DFT results

formula, space group, system, functional, remark, result, measured
Ag2SeS3Ta2O14, "Pm, no. 6", -, HSE06+D3, -, calculated band gap 3.76 eV, -
AgCl (silver chloride), "R3m, no. 160", "neutral vacant chlorine site (site 2 of 3), calculated in a cell of 24 atoms", DFT-PBEsol, -, calculated widest gap near the Fermi level 1.733 eV; calculated gap between filled and empty levels 0.000 eV, "undoped AgCl (Fm-3m): band gap = 3.25 eV (0 K, indirect)"
Al7Cu2Y2La, "C2/m, no. 12", "neutral antisite lanthanum on the yttrium sublattice, calculated in a cell of 36 atoms", r2SCAN+SOC, -, density of states within about 0.4 eV of the Fermi level 0.383 states/eV per atom, -
ZrCuSi, Pnma, "(001) surface, 14.4 Å film", DFT-HSE06, doubtful: it includes the strain energy of another functional's geometry, surface energy 2.41 J/m², -
TaMo2VS8, "P3m1, no. 156", "neutral vacant sulfur site (site 6 of 8), supercell size: 36 atoms, reference: pure elements", r2SCAN+D3(BJ), -, formation energy 3.19 eV, -
Nb2MoSe2Te4, P3m1, "P substituting for Se (site 1 of 2), 1 in 8", rVV10, "doubtful: the cells may differ in a second way, such as a distortion that only some of them made, so their differences needn't come from the stated change", density of states within about 0.4 eV of the Fermi level 0.698 states/eV per atom, -
MgSc2Co, P4/mmm, "(110) surface, 8.8 Å film", DFT-r2SCAN, -, net magnetic moment 0.01 μB per atom, -
Ag2CuVTe4, P-42m, -, DFT-PBEsol, -, onset of strong absorption (10 per μm) 1.188 eV; reflectance at 589 nm 38.55 %; refractive index at 589 nm 2.793; extinction coefficient at 589 nm 1.948; refractive index at 193 nm 1.927; extinction coefficient at 193 nm 2.037, -
Ta4Co5, I4/mmm, "(100) surface, 4.0 Å film", WC, doubtful: it includes the strain energy of another functional's geometry, surface energy 3.59 J/m², -
Sn3Zr2S7Se3, "P1, no. 1", "substitutional niobium on the zirconium site (next to 6 S), 1 out of 4", r2SCAN+D3(BJ), -, net spin moment of the cell 1 μB; largest spin moment on one atom 0.466 μB, -
Mo2FeCsO8, "P-3, no. 147", "neutral antisite iron on the molybdenum sublattice, calculated in a cell of 36 atoms", DFT-PBEsol, not the ground state, net spin moment of the cell 17 μB; largest spin moment on one atom 3.746 μB, -
GaSF, "Pnnm, no. 58", -, DD-r2SCANH, -, calculated widest gap near the Fermi level 5.701 eV; calculated gap between filled and empty levels 5.701 eV, -
Cu4LaAsP2, "P4/nmm, no. 129", "neutral antisite phosphorus on the copper sublattice, supercell size: 32 atoms, reference: pure elements", DFT-PBEsol, -, formation energy 1.91 eV, -
Al3Ag8, "C2/m, no. 12", -, EAM (force field), -, lowest optical phonon at the zone centre (negative if imaginary) 51.92 cm⁻¹, -
YAlCO, R-3m, "(11-20) surface, 3.4 Å film", DFT-r2SCAN, -, electron affinity 1.96 eV, -
Zr3PdAl3Ge2, P31m, "Si substituting for Ge, 1 in 6", DFT-r2SCAN, -, substitution energy -0.18 eV, -
PbAuPt2La4, "Pmm2, no. 25", -, DFT-r2SCAN, -, density of states within about 0.4 eV of the Fermi level 0.710 states/eV per atom; energy of mixing from La4Au3Pb and La4Pt3Pb in the Pmm2 structure 9.056 meV/atom, -
γ-silicon nitride, -, -, DFT-HSE06, -, volume 8.2 Å³ per atom, "Si3N4 (P63/m): volume = 10.40 Å³/atom (295 K, diffraction)"
Zn6Ca2Si3, "P31m, no. 157", "neutral vacant calcium site, supercell size: 33 atoms, reference: pure elements", DFT-r2SCAN, -, formation energy 2.98 eV, -
Sc4GeTe4, C2/m, "(110) surface, 15.1 Å film", DFT-PBEsol, -, calculated band gap 0.00 eV, -
Ni5CuAl4, P4/mmm, -, DFT-HSE06, -, calculated band gap 0.00 eV, -
rhombohedral AlBiO3, "R3c, no. 161", "substitutional arsenic on the aluminum site, 1 out of 8", DFT-r2SCAN, -, lattice constant a 5.429 Å; lattice constant c 13.66 Å; mean distance from the doped site to its 6 nearest neighbours 2.124 Å; change in volume per atom 4.803 %, -
Ba2IrNiZn6, R-3m, "(10-10) surface, 7.6 Å film", DFT-HSE06, doubtful: it includes the strain energy of another functional's geometry, surface energy 0.91 J/m², -
CuScSrSeTe2, "Cmcm, no. 63", -, sX-LDA, -, calculated widest gap near the Fermi level 0.936 eV; calculated gap between filled and empty levels 0.936 eV, -